DFT results

Formula & Symmetry & Case & Method & Remark & Result & expt. \\
\hline
PbV2O6 & P-31m & - & HSE12s & - & calculated lowest direct bandgap 1.984 eV; hole effective mass (harmonic mean over directions) 0.569 m0 & PbV2O6 (Pnma): band gap 2.6 eV \\
orthorhombic ordered Cd$_{0.5}$Zn$_{0.5}$S$_{0.75}$Se$_{0.25}$ & Amm2 & - & DFT-PBEsol & doubtful & static dielectric constant 10.0 & - \\
KRb₂P & No. 225 & - & DFT-PBEsol & - & K$_{0}$ 15 GPa & - \\
tetragonal magnesium boron nitride (Mg$_{3}$BN$_{3}$) & P4/mmm & P = 16 GPa & PET-MAD-S 1.6 (machine-learned potential) & - & volume 9.6 Å³/atom & Mg3BN3 (P63/mmc) at ambient pressure: volume 12.46 Å³/atom (diffraction) \\
Y3LuAg2O4 & Amm2 & - & DFT (r2SCAN) & - & average bond length from Lu to its 4 closest atoms 2.187 Å & - \\
monoclinic intermetallic YNi$_{3}$ZnAl & P2/m & fixed CaNi$_{3}$ZnAl cell & r²SCAN+SOC & - & density of states within about 0.2 eV of the Fermi energy 0.660 states/eV per atom & - \\
orthorhombic intermetallic Ti$_{2}$TaAl$_{3}$ & Cmmm & - & DFT (r2SCAN) & - & volume 16.2 Å³/atom & - \\
orthorhombic GaAl$_{2}$B$_{2}$N$_{5}$ & Imm2 & - & DFT-PBEsol & - & static dielectric constant 10.4 & - \\